At the r2SCAN+rVV10 level, La5Bi3 (P63/mcm) shows a cell volume per atom of 34.0 Å3/atom.

According to vdW-DF-cx, BaPb2O3 (P-3) has a cell volume per atom of 24.1 Å3/atom.

At the r2SCAN level, CsCu6Ge2 (P4/mmm) shows a cell volume per atom of 18.9 Å3/atom.

According to r2SCAN+rVV10, cubic Y2C3 (I-43d) has a cell volume per atom of 13.9 Å3/atom.

At the r2SCAN level, orthorhombic LiInSeS (Pmc21) shows a cell volume per atom of 24.6 Å3/atom.

At the r2SCAN level, orthorhombic SnSi2Se4S2 (Ibam) shows a cell volume per atom of 31.5 Å3/atom.

According to r2SCAN+rVV10, trigonal Zr5TlB8Bi (P3m1) has a cell volume per atom of 13.3 Å3/atom.

According to HSEsol, MgCdSn2P4 (I-4) has a cell volume per atom of 24.6 Å3/atom.

When FeAsO4 (P21/c) is measured, the volume is 12.36 Å³/atom (diffraction). According to r2SCAN+rVV10, FeAsO4 (P3121) has a cell volume per atom of 14.1 Å3/atom.

At the r2SCAN level, trigonal ScHfZrFe5Co (P-3m1) shows a cell volume per atom of 14.5 Å3/atom.

According to PBEsol, hexagonal TmMg7B16 (P6/mmm) has a cell volume per atom of 9.7 Å3/atom.

At the HSEsol level, triclinic Mg3Be8SnTe12 (P1) shows a cell volume per atom of 25.5 Å3/atom.

At the r2SCAN level, cubic TiW2Al (Fm-3m) shows a cell volume per atom of 15.5 Å3/atom.

In experiments on BiPO4 (P21/m), the volume is 13.44 Å³/atom (diffraction). At the r2SCAN+D4 level, high-temperature monoclinic BiPO4 shows a cell volume per atom of 13.3 Å3/atom.

According to r2SCAN, hexagonal Sr3Ca2Pb3 (P63/mcm) has a cell volume per atom of 36.9 Å3/atom.

At the r2SCAN level, orthorhombic Zr4Si4As2SeS (Amm2) shows a cell volume per atom of 17.9 Å3/atom.

At the r2SCAN level, triclinic Li3As4O12 (P-1) shows a cell volume per atom of 9.8 Å3/atom.

At the r2SCAN level, BiInSn6Te8 (Fm-3m) shows a cell volume per atom of 32.7 Å3/atom.

According to r2SCAN+rVV10, tetragonal ZnBe3O4 (I-42m) has a cell volume per atom of 7.9 Å3/atom.

According to r2SCAN, Ti7WC8 (P4332) has a cell volume per atom of 10.1 Å3/atom.

According to HSE06, monoclinic BeGaSiN3 (P21) has a cell volume per atom of 9.3 Å3/atom.

At the r2SCANh level, rhombohedral HgHfO3 (R-3c) shows a cell volume per atom of 13.0 Å3/atom.

According to r2SCAN+rVV10, hexagonal AcGa2 (P6/mmm) has a cell volume per atom of 25.7 Å3/atom.

In experiments on PbO (Pbcm), the volume is 19.30 Å³/atom (diffraction). According to r2SCAN+rVV10, β-PbO (Pbcm) has a cell volume per atom of 19.2 Å3/atom.

According to r2SCAN, Li2SiN2 (I-42d) has a cell volume per atom of 9.2 Å3/atom.

At the r2SCAN level, CoRu3 (P-6m2) shows a cell volume per atom of 12.9 Å3/atom.

According to r2SCAN+rVV10, tetragonal LiIn2AsTeSe (P-4m2) has a cell volume per atom of 28.7 Å3/atom.

At the r2SCAN level, Si4O7Te (Cmc21) shows a cell volume per atom of 23.0 Å3/atom.

At the r2SCAN level, Pt3Ga2Si4 (P4/mbm) shows a cell volume per atom of 16.0 Å3/atom.

According to r2SCAN, Zr3Fe2Ge2Si (Cmcm) has a cell volume per atom of 16.7 Å3/atom.

At the r2SCAN level, hexagonal YbNiP (P63/mmc) shows a cell volume per atom of 16.7 Å3/atom.

According to r2SCAN, monoclinic Zr32N43 (Cm) has a cell volume per atom of 13.3 Å3/atom.